Calculated properties

| formula | symmetry | functional | remark | result | experiment |
|---|---|---|---|---|---|
| Th3Si2 | P4/mbm, #127 | LAK | in its own antiferromagnetic order | net magnetization 0.00 μB per atom | - |
| delafossite CuAlO2 | R-3m, #166 | PBE+D3 | - | volume per atom 10.0 Å^3/atom | volume 10.04 Å³/atom (diffraction) |
| bcc Fe | Im-3m | DFT-LDA | - | volume per atom 10.4 Å^3/atom | volume 11.77 Å³/atom (300 K, diffraction) |
| inverse spinel CuFe2O4 | Imma, #74 | BLYP | - | net magnetization 0.13 μB per atom | CuFe2O4 (spinel, Fd-3m): saturation moment per atom 0.186 μB (from saturation magnetisation) |
| NaYbP2S6 | P-1, #2 | optB86b-vdW | - | formation energy from the elements -0.85 eV per atom | - |
| hcp Co | P63/mmc, #194 | vdW-DF2 | - | shear modulus (isotropic average) 81.6 GPa; polycrystalline elastic modulus E 212 GPa; effective isotropic Poisson ratio 0.300; stiffness matrix element C11 289 GPa; stiffness matrix element C12 142 GPa; stiffness matrix element C13 100 GPa | shear modulus 75 GPa, Young's modulus 203 GPa (α, hcp), Poisson's ratio 0.31 (hexagonal), C11 307.1 GPa (hcp, single crystal, 298 K), C12 166.2 GPa (hcp, single crystal, 73 K), C13 101.9 GPa (α (hcp), single crystal, 298 K, adiabatic) |
| RbPb2Cl5 | P21/c, #14 | GGA-PBE | - | volume per atom 30.4 Å^3/atom | - |
| 1T-TiSe2 | P-3m1, #164 | rVV10 | - | stiffness matrix element C33 45.6 GPa; stiffness matrix element C44 13.4 GPa; stiffness matrix element C66 39.9 GPa | C33 39 GPa, C44 14.3 GPa (trigonal, single crystal, inelastic neutron scattering), C66 39 GPa (trigonal, single crystal, inelastic neutron scattering) |